Formula, Space group, Case, measured, Theory, Density of states within about 0.2 eV of the Fermi energy [states/eV per atom], Mean magnitude of the group velocity on the Fermi surface [10⁵ m/s], Spin polarisation near the Fermi level [%], Largest atomic spin magnetic moment [μB], Average in-plane stress (tensile positive) [GPa]
L10 CoPt, P4/mmm, "-2.25% biaxial strain in the (001) plane, other dimensions held", "CoPt (P4/mmm): ordered moment 1.7 μB (for Co, on a powder)", OFR2, 0.854, 4.418, -56.69, 1.846, -15.50